formula, symmetry, system, measured, method, remark, volume [Å³ per atom]
MgGeN₂, P3m1, -1.5% biaxial strain in the (0001) plane, -, DFT-PBEsol, -, 12
WC-type NbN, -, -2.4% biaxial strain in the (0001) plane, unstrained NbN (P-6m2): volume 10.44 Å³/atom (diffraction), RPBE, -, 11
HfTe₂, P-3m1, -, -, rev-vdW-DF2, -, 31
wurtzite ZnS, -, started as wurtzite, volume 19.81 Å³/atom (diffraction), DFT (r2SCAN), -, 20
Cd4Mg3ZnTe8, I-4m2, at 1 GPa, -, DFT-PBEsol, -, 32
BaCaTi2O6, I-42m, -, -, rigid-ion Morse (force field), doubtful, 12
MnPt, P4/mmm, +3% biaxial strain in the (001) plane, unstrained MnPt (P4/mmm): volume 14.66 Å³/atom (diffraction), DFT-PBEsol, "doubtful: the run may have ended in a false, metastable or unconverged electronic or spin state", 14
CrMo5N6, P-3m1, -, -, PET-OMat-S (machine-learned potential), -, 10